{"compound": "scheelite-type CaMoO4", "method": "r²SCAN+D3", "remark": "without LO-TO splitting", "highest zone-center phonon [cm-1]": 898, "expt.": "highest zone-centre phonon = 877 cm⁻¹ (Raman spectroscopy)"}
{"compound": "γ-CuBr", "space_group": "F-43m", "method": "HSE06+D3", "remark": "without LO-TO splitting", "highest zone-center phonon [cm-1]": 149, "expt.": "highest zone-centre phonon = 138 cm⁻¹ (single crystal, 80 K, Raman)"}
{"compound": "wurtzite CdSe", "space_group": "P63mc", "method": "r²SCAN+rVV10", "remark": "without LO-TO splitting", "highest zone-center phonon [cm-1]": 188}
{"compound": "rock-salt YbS", "space_group": "Fm-3m", "method": "r²SCAN+D4", "remark": "without LO-TO splitting", "highest zone-center phonon [cm-1]": 232, "expt.": "zone-centre TO phonon = 195 cm⁻¹ (300 K)"}
{"compound": "chalcopyrite CdSiP2", "method": "PET-MAD, harmonic, on a structure that the potential relaxed and DFT didn't", "remark": "without LO-TO splitting", "highest zone-center phonon [cm-1]": 472}
{"compound": "covellite CuS", "space_group": "P6_3/mmc", "method": "r²SCAN+D3", "remark": "without LO-TO splitting", "highest zone-center phonon [cm-1]": 461, "expt.": "CuS (hexagonal, P63/mmc): highest zone-centre phonon = 474 cm⁻¹ (film, Raman spectroscopy)"}
{"compound": "2H-SnS2", "method": "PBE0", "remark": "without LO-TO splitting", "highest zone-center phonon [cm-1]": 356, "expt.": "highest zone-centre phonon = 339 cm⁻¹ (single crystal, room-temperature far-infrared reflectivity)"}
{"compound": "AlB2-type MgB2", "space_group": "P6/mmm", "method": "r²SCAN, harmonic", "remark": "without LO-TO splitting", "highest zone-center phonon [cm-1]": 709}